Calculated properties

CrTi₃V₈O₂₈ (R3̄, #148)
functional: HSE06
calculated energy gap: 2.22 eV

BaMg₂O₃ (C2/m, #12)
functional: HSE06
calculated energy gap: 3.92 eV

LiBiGe₃Te₅ (R3m, #160)
functional: G0W0 with spin-orbit coupling
calculated energy gap: 0.53 eV

HgGa₂Se₂ (R3̄m, #166)
functional: vdW-DF3-opt2
calculated energy gap: 0.81 eV

Sc₂GeTe (R3̄m, #166)
functional: HSE06
calculated energy gap: 0.00 eV

CaSiSbP (I2₁2₁2₁, #24)
functional: DD-r2SCANH with spin-orbit coupling
calculated energy gap: 1.42 eV

Ga₃O₃N (Imm2, #44)
functional: HSE06
calculated energy gap: 2.42 eV

Sc₈OsSi₇O₂₈ (Cm, #8)
functional: r2SCAN0
calculated energy gap: 3.79 eV

2H beta-gallium selenide
functional: HSE06
calculated energy gap: 1.89 eV
experimental value: band gap = 2.0 eV

alpha-praseodymium metaborate
functional: HSE06
remark: 4f levels left out
calculated energy gap: 7.35 eV

YZnGe (P6₃/mmc, #194)
functional: r2SCAN
calculated energy gap: 0.00 eV

anti-K2NiF4-type Ca₄As₂O
functional: HSE06
calculated energy gap: 1.93 eV

Pd₄Cu₃Sb (Pmma, #51)
functional: r2SCAN+rVV10
calculated energy gap: 0.00 eV

Zn₂AlO₂N (Cmc2₁, #36)
functional: DD-RSH-CAM with spin-orbit coupling
calculated energy gap: 4.41 eV

Tl2Te5 (C2/m)
functional: HSE06
calculated energy gap: 0.07 eV

Rb₂W(O₂)₄ (P2₁/c, #14)
functional: HSE06
calculated energy gap: 4.18 eV

MgTeO₄ (P2₁/c, #14)
functional: HSE06
calculated energy gap: 3.30 eV

strontium yttrium oxide (Pnma, #62), start: r²SCAN
functional: GW (G₀W₀@r2SCAN)
calculated energy gap: 6.07 eV
experimental value: band gap = 6.1 eV (vacuum-ultraviolet reflectance)

Ag₈Hg₄Ge₃TaTe₈S₈ (C2, #5)
functional: r2SCAN+rVV10
calculated energy gap: 0.00 eV

Zr5Sb4 (P63/mcm)
functional: r2SCAN+rVV10
calculated energy gap: 0.00 eV

Sr₄Nb₃O₁₀ (I4/mmm, #139)
functional: r2SCAN
calculated energy gap: 0.00 eV

CaGe₃O₄ (P6̄2c, #190)
functional: DD-r2SCANH with spin-orbit coupling
calculated energy gap: 3.69 eV

YAlN2 (Pmc21)
functional: HSE06
calculated energy gap: 2.66 eV

ordered Hg₀.₄Cd₀.₄Zn₀.₂Se (I4̄m2, #119)
functional: QSGW
calculated energy gap: 1.22 eV

V₆IrGe (Pm3̄, #200)
functional: r2SCAN
calculated energy gap: 0.00 eV

SrRh₂Zn₉ (I4₁/amd, #141)
functional: HSE06
calculated energy gap: 0.00 eV

TlIn₂GaTe₄ (I222, #23)
functional: HSE06
calculated energy gap: 0.70 eV

Sr₃Sc₄O₉ (R3, #146)
functional: HSEsol
calculated energy gap: 5.11 eV

LaGaTe₂ (P2₁/m, #11)
functional: HSE06+D3
calculated energy gap: 1.42 eV

CsPbPS₄ (Pnma, #62)
functional: HSE06
calculated energy gap: 3.29 eV

NaMgN (P4/nmm, #129)
functional: HSE06
calculated energy gap: 1.86 eV

NaBaNb₂O₆ (P4/mmm, #123)
functional: r2SCAN
calculated energy gap: 0.00 eV